How well do first-principles methods describe shandite-type Rh3Pb2Se2?

Lattice constant a. Experiment gives 5.724 Å (X-ray diffraction) and 5.721 Å (293 K, X-ray diffraction). Calculations give 5.718 Å with GGA-PBEsol and 5.774 Å with r²SCAN.

Melting point. Measurements give 1121 K (powder, DTA peak in sealed silica ampoule). Calculations give 1055 K with GGA-PBEsol and 1119 K with r²SCAN.

Density. Experiment gives 10.76 g/cm³ (X-ray density) and 10.63 g/cm³ (directly measured, not X-ray). Calculations give 10.39 g/cm³ with r²SCAN and 10.75 g/cm³ with GGA-PBEsol.

Lattice constant c. Measurements give 14.44 Å (X-ray diffraction) and 14.434 Å (293 K, X-ray diffraction). Calculations give 14.62 Å with r²SCAN and 14.39 Å with GGA-PBEsol.